How well do first-principles methods describe C7H7NO3S (P-1)?

Volume: calculated: r2SCAN+D3(BJ) 9.735 Å³/atom; PET-MAD-S 1.6+D3(BJ) (machine-learned potential) 9.845 Å³/atom; rVV10 9.798 Å³/atom; r2SCAN+D4 9.828 Å³/atom; r2SCAN+rVV10 9.61 Å³/atom; HSE06+D3 10.05 Å³/atom | measured: 10.10 Å³/atom (120 K, diffraction)